DFT results

compound & space group & system & method & remark & result & measured \\
\hline
BaSrZn₂ & No. 160 & - & LDA & - & ΔEf -0.16 eV atom⁻¹ & - \\
Zn₅Ir₆Al & No. 71 & uniaxial strain ∥ [100]: -1% & HSE06 & - & volume 13.5 Å³/atom & - \\
Cs₂CaSnO₄ & No. 2 & chemically ordered, P-1 & MS-B86bl & doubtful: it includes the strain energy of another functional's geometry & energy difference ΔE with respect to the P2/m ordered configuration -17.24 meV/atom & - \\
LaVO4 & I41/a & - & AM05 & - & volume 13.3 Å³/atom & LaVO4 (P21/c): volume = 13.90 Å³/atom (293 K, diffraction) \\
Sn₂WMoTe₈ & No. 156 & - & r2SCAN+rVV10 & - & mass per unit volume 7.476 g/cm³; mean nearest-neighbour distance 2.882 Å; lattice parameter along the a axis 3.656 Å; c-axis lattice parameter 29.51 Å; Te-site bond length averaged over the 3 nearest neighbours 2.882 Å & - \\
Ba₂TlVO₆ & No. 148 & - & PBEsol & - & electron effective mass 0.37 mₑ & - \\
VS & No. 62 & under biaxial strain of -1.6% in the (010) plane & PBEsol & - & volume 12.8 Å³/atom & unstrained VS (Pnma): volume = 14.11 Å³/atom (diffraction) \\
Zr₄N₄AtI₃ & No. 2 & - & rev-vdW-DF2 & - & ΔEf -1.63 eV atom⁻¹ & - \\